Simulation summary

At the r2SCAN level, KTaAs2 (No. 122) (+1.6% biaxial strain parallel to (001), zero out-of-plane strain) shows a calculated minimum vertical band gap of 0.874 eV.
According to DD-RSH-CAM, LiHfPdIn (No. 216) has a calculated minimum vertical band gap of 1.343 eV.
According to HSE12, InAl2N3 (No. 164) has a calculated minimum vertical band gap of 4.641 eV.
In experiments on GaAs0.25Sb0.75 (alloy, F-43m), the band gap is 0.68 eV (polycrystal, 300 K, optical). According to HSE06, ordered GaAs0.25Sb0.75 (No. 25) has a calculated minimum vertical band gap of 0.607 eV.
According to GW (G0W0 from r²SCAN), Mg2ZnO3 (No. 139) (uniaxial [110] strain of +2.4%) has a calculated minimum vertical band gap of 5.677 eV.
According to M06-HF, B2Al4AsSb5 (P3m1) (+4.5% shear strain between [0001] and [1-100]) has a calculated minimum vertical band gap of 4.754 eV.
At the PBEsol level, Ca2ZrSnN4 (No. 10) (4 GPa) shows a calculated minimum vertical band gap of 1.090 eV.
According to HSE06+D3(BJ), β-selenium dioxide (under biaxial strain of -0.8% in the (001) plane) has a calculated minimum vertical band gap of 5.613 eV, an E_strain of 0.574 meV atom⁻¹ and an average in-plane stress (tensile positive) of -0.823 GPa.
At the HSE06 level, ordered Ba2AuAs0.5P0.5 (No. 10) shows a calculated minimum vertical band gap of 1.186 eV.
According to rev-vdW-DF2, Ga2Al2BP5 (No. 160) has a calculated minimum vertical band gap of 0.870 eV.
At the PBEsol level, MgV2O6 (magnesium metavanadate) (No. 12) (under biaxial strain of +0.8% in the (001) plane) (remark: doubtful: this method may have relaxed the cell to another structure than the given one) shows a calculated minimum vertical band gap of 2.699 eV.
At the r²SCAN+D3(BJ)-ATM level, CdCN2 (cadmium cyanamide) (No. 166) (under biaxial strain of +0.5% in the (0001) plane) shows a calculated minimum vertical band gap of 2.788 eV.
According to r2SCAN, Au2HPS4 (No. 1) (under biaxial strain of +1% in the (001) plane) has a calculated minimum vertical band gap of 2.515 eV.
According to PBEsol, MgP2 (No. 33) has a calculated minimum vertical band gap of 1.500 eV.
When unstrained GaSb (F-43m) is measured, the band gap is 0.67 eV (direct). At the HSE06 level, zinc-blende GaSb (F-43m) (+3.6% shear strain between [001] and [110]) shows a calculated minimum vertical band gap of 0.648 eV, an E_strain of 5.337 meV atom⁻¹ and a stress in shear of 1.658 GPa.
According to HSE06, B2PSb (R3m) (+0.5% uniaxial strain along [0001]) has a calculated minimum vertical band gap of 1.737 eV.
According to HSE06, HfZrN2O (No. 107) (9 GPa) has a calculated minimum vertical band gap of 3.294 eV.
In experiments on SiO2 (P42/mnm), the optical gap is 8.75 eV (single crystal, 290 K, optical absorption threshold). At the r²SCAN+D4 level, SiO2 (C2221) shows a calculated minimum vertical band gap of 6.389 eV.
According to HSE06, ordered Mg0.5Cd0.5S0.5Se0.5 (No. 156) (3 GPa) has a calculated minimum vertical band gap of 2.330 eV.
At the LC-ωPBE level, NaPbIrH6 (F-43m) shows a calculated minimum vertical band gap of 7.691 eV, a shear modulus (VRH average) of 16.90 GPa, a Hill-averaged Young's modulus of 45.28 GPa, a single-crystal elastic constant C11 of 79.40 GPa, a single-crystal elastic constant C12 of 30.92 GPa and a single-crystal elastic constant C44 of 13.23 GPa.
In the lab, Cd0.6Mg0.4Te (alloy, F-43m) shows a band gap of 2.35 eV (film, 5 K). According to HSE06, Mg2Cd3Te5 (I-4m2) (+2.4% uniaxial strain along [100], other dimensions held) has a calculated minimum vertical band gap of 1.990 eV.
Experiment gives BN (hexagonal (layered), P63/mmc) a smallest direct gap of 6.42 eV (film, 300 K, photocurrent excitation spectroscopy). At the DD-RSH-CAM level, BN (F-43m) shows a calculated minimum vertical band gap of 11.82 eV.
At the SCAN0 level, ordered YSc0.5In0.5N2 (No. 99) shows a calculated minimum vertical band gap of 2.462 eV.
At the HSE06 level, Mg2RuH6 (No. 225) shows a calculated minimum vertical band gap of 4.558 eV.